DFT results

According to HSE06, W2N [No. 194] (-0.8% equibiaxial strain in (0001)) has a theoretical band-gap energy of 0.00 eV.
At the mBEEF level, Ba4SbTe2Cl [No. 139] shows a theoretical band-gap energy of 1.23 eV.
According to LAK, cubic TiAl3 (-0.5% equibiaxial strain in (001)) has a theoretical band-gap energy of 0.00 eV. When unstrained TiAl3 (phase not stated) is measured, the band gap is 0 eV (metallic, no gap).
According to HISS, K2GaH5 [No. 123] has a theoretical band-gap energy of 2.43 eV.
According to r2SCAN0+SOC, Ba2ZrTiO6 [No. 225] (+1.5% [111] uniaxial strain) has a theoretical band-gap energy of 4.86 eV. When unstrained Ba2ZrTiO6 (alloy, Pm-3m) is measured, the band gap is 3.3 eV (diffuse reflectance).
At the HSE06 level, KTlAgTaSe4 [No. 23] shows a theoretical band-gap energy of 2.57 eV.
According to HSE12, In2Al5As4Bi3 [No. 160] has a theoretical band-gap energy of 0.00 eV.
At the HSE06 level, LiRh2Si [No. 71] shows a theoretical band-gap energy of 0.00 eV.